LaBiAl2O6 [R32], at 7.5 GPa
functional: CHGNet 0.3.0 (machine-learned potential)
volume: 11 Å³ per atom

Ca-La-Zr compound CaLa2Zr [P-3m1, trigonal]
functional: optB88-vdW
volume: 34 Å³ per atom

ordered Rb0.75Cs0.25Cl0.75I0.25 [Pm-3m, cubic], uniaxial strain ∥ [110]: -2%
functional: DFT-LDA
volume: 37 Å³ per atom

NbTiN2 (niobium titanium nitride) [P-6m2, hexagonal]
functional: rSCAN
volume: 10 Å³ per atom

CoVAsP [P3m1], at 1.5 GPa
functional: GGA-PBEsol
volume: 13 Å³ per atom

LaNiBN [P4/nmm, tetragonal]
functional: PET-MAD-S 1.6 (machine-learned potential)
volume: 13 Å³ per atom
experiment: volume = 13.29 Å³/atom (diffraction)

Se [P3121, trigonal]
functional: MACE-MPA-0+D3(BJ) (machine-learned potential)
remark: doubtful: it relaxed to a cell whose proportions differ from the given one's by over 8%
volume: 29 Å³ per atom
experiment: volume = 26.10 Å³/atom (diffraction)

Ga5AlAs6 [Cm]
functional: GGA-PBE
volume: 24 Å³ per atom

ordered Sn0.25Ge0.25Si0.5O2 [Pm, monoclinic], (001) in-plane biaxial strain of +1.5%
functional: rigid-ion Morse (force field)
volume: 10 Å³ per atom

Fe3Se4 (iron selenide) [C2/m, monoclinic], (010) in-plane biaxial strain of -0.8%
functional: CHGNet 0.3.0 (machine-learned potential)
volume: 16 Å³ per atom
experiment: unstrained Fe3Se4 (C2/m): volume = 17.70 Å³/atom (diffraction)

VSi5C6 [P-4m2], at 5 GPa
functional: PET-OMat-S (machine-learned potential)
volume: 10 Å³ per atom

TiGeSiO6 [P2, monoclinic], uniaxial strain ∥ [001]: -1.2%
functional: r²SCAN
volume: 17 Å³ per atom